According to r²SCAN+rVV10, Ag3Te4Cl in R3m has a volume of 31.9 Å³/atom.
According to PBE, Ba2BiO in I4/mcm has a volume of 34.0 Å³/atom.
At the r²SCAN+rVV10 level, InTaS2 in P-6m2 shows a volume of 20.5 Å³/atom.
At the r²SCAN+rVV10 level, RbAuBi in Imma shows a volume of 34.5 Å³/atom.
At the r²SCAN+rVV10 level, Li9Rh4Cd2In5 in Pmm2 shows a volume of 16.4 Å³/atom.
At the r²SCAN level, ZrAuGa in F-43m shows a volume of 20.5 Å³/atom.
At the PBE level, half-Heusler HfIrBi in F-43m shows a volume of 22.5 Å³/atom.
At the r²SCAN level, BeInAlTe4 in I-4 shows a volume of 31.1 Å³/atom.
According to r²SCAN+rVV10, CuW3TeI5 in P-1 has a volume of 30.0 Å³/atom.
At the r²SCAN+U level, NaFe5O8 in F-43m shows a volume of 11.1 Å³/atom.
Experiment gives AgCu3V4O12 (Im-3) a volume of 9.64 Å³/atom (300 K, diffraction). According to r²SCAN, AgCu3V4O12 in Im-3 has a volume of 9.5 Å³/atom.
According to PBE, NbB4N4 in P3m1 has a volume of 7.3 Å³/atom.
According to r²SCAN, Cu2In2TiS4 in P4_2/mcm has a volume of 21.9 Å³/atom.
In the lab, La7Ni3 (P63mc) shows a volume of 28.83 Å³/atom (diffraction). At the r²SCAN level, La7Ni3 in P6_3mc shows a volume of 28.4 Å³/atom.
According to r²SCAN, Cs2Al2As2O7 in P-3m1 has a volume of 16.8 Å³/atom.
At the r²SCAN level, Ru(CN)2 in P-31m shows a volume of 13.0 Å³/atom.